DFT results

| formula | space group | case | lab value | functional | remark | result |
|---|---|---|---|---|---|---|
| monoclinic Hf₄Zn₂Ga₅ | P2/m, No. 10 | - | - | DFT (r2SCAN) | - | theoretical band gap 0.00 eV |
| rhombohedral CdTiO₃ | - | pressure: 6 GPa | CdTiO3 (R-3) at ambient pressure: volume = 11.85 Å³/atom (diffraction) | DFT (LDA) | - | volume 11.0 Å³/atom |
| tetragonal Nb₃Co₂Cu₂ | I4/mmm, No. 139 | pressure: 3 GPa | - | DFT (PBEsol) | doubtful: two programs disagree under PBEsol | net magnetic moment 0.18 μB/atom |
| rhombohedral Ag₅PdAl₉ | R3, No. 146 | +3.6% equibiaxial strain in (101̄0) | - | DFT (PBEsol) | - | density of states within about 0.4 eV of the Fermi level 0.311 states/eV per atom; energy relative to the unstrained cell 19.70 meV/atom; mean in-plane stress, positive in tension 4.617 GPa |
| rhombohedral Nb₆Fe₇ | R3̄m, No. 166 | pressure: 2 GPa | - | DFT (r2SCAN) | - | density of states within about 0.4 eV of the Fermi level 0.921 states/eV per atom; spin polarisation near the Fermi level 5.01 %; largest spin moment on one atom 2.347 μB |
| orthorhombic IrSBr | Pmmn, No. 59 | - | - | DFT (PBEsol) | doubtful: it includes the strain energy of another functional's geometry | formation energy -0.45 eV/atom |
| triclinic C₅H₃ClN₂O₂ | P1, No. 1 | pressure: 4 GPa | C5H3ClN2O2 (P1) at ambient pressure: volume = 11.50 Å³/atom (100 K, diffraction) | r2SCAN+D3(BJ)-ATM+SOC | - | volume 9.6 Å³/atom |
| Zr6PdSe2 | P-62m | - | - | WC | - | density of states within about 0.2 eV of the Fermi level 0.595 states/eV per atom |
| orthorhombic VCr₂InB₄ | Pmmm, No. 47 | - | - | hybrid DFT (HSE06) | - | bulk modulus 231 GPa |
| orthorhombic MgSc₂SnN₄ | Pmm2, No. 25 | - | - | DFT (r2SCAN) | - | hole mass (harmonic mean over directions) 0.351 m_e |
| Sr2Au3Ag4 | Fmmm | - | - | r2SCAN+SOC | - | theoretical band gap 0.00 eV |
| trigonal In₃NAs₂ | P3m1, No. 156 | pressure: 4 GPa | - | hybrid DFT (HSE06) | - | theoretical band gap 0.00 eV |
| Mg2SnSiN4 | I-4 | - | - | HSE06@PBE | - | theoretical band gap 3.38 eV |
| CdSn2Se2Te | Cmc21 | on the lattice of PbSn2Se2Te | - | DFT (r2SCAN) | - | density of states within about 0.4 eV of the Fermi level 0.177 states/eV per atom |
| rhombohedral Fe₃N₈ | R3̄m, No. 166 | magnetic moments in a 120° arrangement | - | WC | - | theoretical band gap 0.00 eV |
| monoclinic ordered In₀.₂Ga₀.₈P | Cm, No. 8 | - | - | MACE-MPA-0 (machine-learned potential) | - | elastic Debye temperature 366.5 K |
| Ca3PdGa3Ge2 | P-62m | +2% biaxial strain in the (0001) plane | - | v2-sregTM | - | density of states within about 0.2 eV of the Fermi level 0.304 states/eV per atom |
| tetragonal V₃Nb₅ | P4/mmm, No. 123 | same cell size and shape as V₃Mo₅ | - | AM05 | - | density of states within about 0.2 eV of the Fermi level 1.472 states/eV per atom |
| monoclinic Zn₃Pb₅Se₄Te₄ | Cm, No. 8 | - | - | DFT (LDA) | - | mean electron effective mass 0.46 m_e |
| rhombohedral Ga₂Al₃NAs₄ | R3m, No. 160 | - | - | SevenNet-l3i5 (machine-learned potential) | - | lowest optical phonon at the zone centre (negative if imaginary) -175.8 cm⁻¹ |
| cubic PbMgYTaO₆ | F4̄3m, No. 216 | - | - | hybrid DFT (HSE06) | - | volume 12.3 Å³/atom |
| trigonal Co₇Ni₂Cu | P3m1, No. 156 | - | - | DFT (r2SCAN) | - | density of states within about 0.2 eV of the Fermi level 0.662 states/eV per atom; spin polarisation near the Fermi level -61.16 %; largest spin moment on one atom 1.859 μB |
| cubic Xe | Im3̄m, No. 229 | - | - | rVV10 | - | volume 55.5 Å³/atom |
| triclinic ordered Zn₁.₅Cd₀.₅GaNO₂ | P1, No. 1 | -1.5% uniaxial deformation along [100] | - | DFT (r2SCAN) | - | lattice constant a 5.241 Å; lattice constant b 5.664 Å; lattice constant c 5.721 Å; density 6.061 g/cm³; mean distance to the nearest neighbour 1.939 Å; shortest distance from N to its first shell of neighbours 1.876 Å |